Hg2Tl2RbCsS4 (P2, monoclinic) / DFT-HSE06 / formation energy -0.62 eV per atom
Ti3Ir2Ga3 (P-62m) / MACE-MPA-0 (machine-learned potential) / formation energy -0.66 eV per atom
intermetallic PtAl6 (C2/m, monoclinic) / DFT-HSE06 / volume 15.6 Å³ per atom
Hg5S3SeTe (R3m, rhombohedral) / PET-OMat-S (machine-learned potential) / shear modulus (Hill average) 13.61 GPa / Young's modulus (Hill average) 36.81 GPa / elastic constant C11 58.57 GPa / elastic constant C12 33.29 GPa / elastic constant C13 29.39 GPa / elastic constant C33 74.52 GPa
YSc3C2S2 (P3m1) / DFT-r2SCAN / formation energy -1.57 eV per atom
CaCd5 (P6/mmm) / DFT-PBEsol / volume 23.2 Å³ per atom
MgZn3Te4 (P-4m2) / GW (G0W0 from HSE06) / calculated band gap 2.87 eV [lab value: MgZn3Te4 (alloy, F-43m): band gap 2.4 eV (UV-vis-NIR transmittance)]
CsSrAs (cesium strontium arsenide) (P4/nmm, tetragonal) / LMBJ / hole mass (harmonic mean over directions) 1.265 m_e
ScBiS3 (scandium bismuth sulfide) (R3c, rhombohedral) / DFT-PBEsol (remark: without LO-TO splitting) / highest zone-center phonon frequency 336 cm⁻¹
PoAlGaSe4 (I-4, tetragonal) / PET-MAD-S 1.6 (machine-learned potential) / volume 27.5 Å³ per atom
Zn5S3SeTe (R3m, rhombohedral) / DFT-PBEsol (remark: without LO-TO splitting) / highest zone-center phonon frequency 332 cm⁻¹
CdMnS2 (Pmm2) / DFT-r2SCAN (remark: not the ground state) / net magnetic moment 1.25 μB per atom
Rb2TeS2 (Cmc2_1, orthorhombic) / DFT-r2SCAN / lowest optical phonon at the zone centre (negative if imaginary) 45.39 cm⁻¹ / mean electronic relative permittivity 4.703 / long-wavelength refractive index (mean over directions) 2.169
Sc6Lu2InS3 (scandium lutetium indium sulfide) (C2/m, monoclinic) / r2SCAN+rVV10 / volume 21.8 Å³ per atom
Zn2SiO4 (I-42m), +1% uniaxial strain along [001] / DFT-r2SCAN / energy relative to the unstrained cell 0.156 meV/atom / uniaxial stress, positive in tension 0.468 GPa
beta1-Cu3Al (Fm-3m), -0.75% uniaxial strain along [111] / DFT-HSE06 / lowest optical phonon at the zone centre (negative if imaginary) 153.1 cm⁻¹